Computed values

r²SCAN run on B1 cadmium telluride finished: average DOS within approximately ±0.2 eV of the Fermi level = 0.339 states/eV per atom, mean Fermi velocity ⟨vF⟩ = 5.101 10⁵ m/s, modulus of rigidity (Hill average) = 22.49 GPa, Young's modulus (Voigt–Reuss–Hill average) = 59.21 GPa, C11 = 91.06 GPa, C12 = 35.17 GPa [experiment: CdTe (F-43m): shear modulus 14.2 GPa, Young's modulus 36.5 GPa]
PBEsol run on trigonal yttrium scandium indium nitride YScInN3 in P-3m1, P-3m1 site ordering, fraction of unlike pairs = 0% finished: mass per unit volume = 6.371 g/cm³, mean nearest-neighbor separation = 2.315 angstrom, lattice constant a = 3.318 angstrom, cell length c = 15.89 angstrom
LDA run on monoclinic GeSiS2Se2 in C2 finished: heat of formation = -0.43 eV per atom
PBEsol run on monoclinic cadmium magnesium oxide CdMg3O4 in Cm finished: calculated minimum direct band gap = 1.949 eV
PBEsol run on orthorhombic lithium iron niobium oxide LiFeNb2O6 in Pmm2, at 8 GPa finished: volume per atom = 10.6 Å³ per atom
HSE06 run on tetragonal Fe6AlAsN2 in I-42m finished: magnetization M = 0.62 μB/atom
r²SCAN run on tetragonal Ga4N2PAs in I-42m, +2% (110) biaxial strain finished: strain energy per atom = 9.652 meV atom⁻¹, average in-plane normal stress (+ tensile, − compressive) = 4.742 GPa
PET-OMat-S (machine-learned potential) run on tetragonal La2PdZn intermetallic in P4/mmm finished: modulus of rigidity (Hill average) = 11.32 GPa, Young's modulus (Voigt–Reuss–Hill average) = 31.64 GPa, C11 = 78.87 GPa, C12 = 45.97 GPa, C13 = 43.62 GPa, C33 = 53.34 GPa
PBE run on SnSi4C5 in I-4m2, +0.75% biaxial strain in the (100) plane finished: volume per atom = 11.7 Å³ per atom
RPBE run on tetragonal cadmium tin oxide CdSnO2 in P4mm (remark: doubtful: it includes the strain energy of another functional's geometry) finished: heat of formation = -0.93 eV per atom
PBEsol run on Heusler Ni2MnIn, -1.6% (001) biaxial strain finished: magnetization M = 1.06 μB/atom [experiment: unstrained Ni2MnIn (Fm-3m): saturation moment per atom 1.1 μB (powder, ground-state spontaneous magnetisation)]
PBE run on CoSb2Te4, sheet finished: magnetization M = 0.15 μB/atom